Compound  Symmetry  System  Method  Calculated band gap [eV]  experimental value
double perovskite Cs₂CuInBr₆  -  -  HSE06  0.36  -
monoclinic BaCaCd₄Sb₄  P2/m  +1.5% uniaxial strain along [010]  r2SCAN  0.16  -
Ga2PAs  Pmn21  -  r²SCAN+rVV10  1.57  Ga2PAs (alloy, F-43m): band gap 2.0 eV (300 K)
orthorhombic SnGeTe₄  Cmmm  -  TPSS  0.00  -
monoclinic Ge₄N₄OS  Cm  +2% uniaxial strain along [010]  LDA  2.55  -
hexagonal W₃MoTe₈  P-6m2  -  rev-vdW-DF2  0.75  -
hexagonal Nb₅C₆  P6₃/mcm  +3.6% shear strain between [11-20] and [0001]  PBEsol  0.00  -
orthorhombic CaZn₂Cu₃  Cmmm  +3% uniaxial strain along [100], other dimensions held  SCAN  0.00  -